DFT results

According to r2SCAN meta-GGA, indium incorporated on the polonium sublattice (In_Po) in Cs2PoBr6 (space group Fm-3m) (substitution level 1/4) (remark: doubtful) has a total magnetization of the cell of 0.962 μ_B. According to r2SCAN+D3(BJ), a 2D sheet of VSe2 (space group P-6m2) (layer number N = 1) has an E_vac − E_VBM of 5.89 eV. At the MEAM (force field) level, TiNi4 (space group I4/m) shows an atomic volume of 11.8 A^3/atom. According to TM, the (001) surface of Sc5CN4 (space group I4/m) (4.5 Å film) has a work function of 3.87 eV. According to HSE12, a (100)-oriented surface of HgZn2Te3 (space group I-4m2) (4.4 Å slab) has an EA of 3.12 eV. At the DFT-LDA level, the (100) surface of CaAg2GaS4 (space group I-42m) (6.8 Å film) (remark: doubtful: it includes the strain energy of another functional's geometry) shows a surface energy γ of 0.55 J/m². According to r2SCAN+D3(BJ), a 2D sheet of C3N2H4I (space group C2/m) (2 monolayers) has a calculated minimum vertical band gap of 2.881 eV. According to DFT (PBEsol), a (100)-oriented surface of Sr2NiO3Cl (space group P4/nmm) (5.7 Å slab) has a work function of 4.21 eV. According to r2SCAN+D3(BJ), Zr2TiIr2In3 (space group Amm2) has a density of states N(E) averaged over approximately EF ± 0.4 eV of 0.393 states/eV per atom. According to r2SCAN meta-GGA, a (010)-oriented surface of TiIr (space group Cmcm) (8.2 Å slab) (remark: doubtful: the cells may differ in a second way, such as a distortion that only some of them made, so their differences needn't come from the stated change) has a surface energy γ of 2.51 J/m². In experiments on YFeO3 (Pnma), a = 5.588, b = 7.595, c = 5.274 Å (diffraction, on the paper's own axes) and the density is 5.667 g/cm³ (perovskite, from unit-cell volume). At the DFT (PBEsol) level, orthorhombic YFeO3 shows an a-axis length of 5.542 Å, a lattice parameter b of 7.364 Å, a c of 5.132 Å, a volumetric mass density of 6.112 g cm⁻³, a ⟨dNN⟩ of 1.995 Å and a shortest interatomic contact of 1.916 Å. According to HISS, ZrTa3W8 (space group P3m1) has a calculated energy gap of 0.00 eV. At the r2SCAN+D3(BJ) level, NbSnS3Se (space group P3m1) shows a density of states N(E) averaged over approximately EF ± 0.4 eV of 0.333 states/eV per atom. According to DFT-LDA, a (001)-oriented surface of HfRhSi (space group Pnma) (11.1 Å slab) (remark: doubtful: it includes the strain energy of another functional's geometry) has a surface energy γ of 2.95 J/m². At the HSE06 hybrid DFT level, a (010)-oriented surface of InGa2PSb2 (space group Cm) (6.4 Å slab) shows an EA of 4.38 eV. According to HSE06 hybrid DFT, a (010)-oriented surface of Ba2SiO4 (space group P21/m) (11.4 Å slab) has a calculated minimum vertical band gap of 4.797 eV.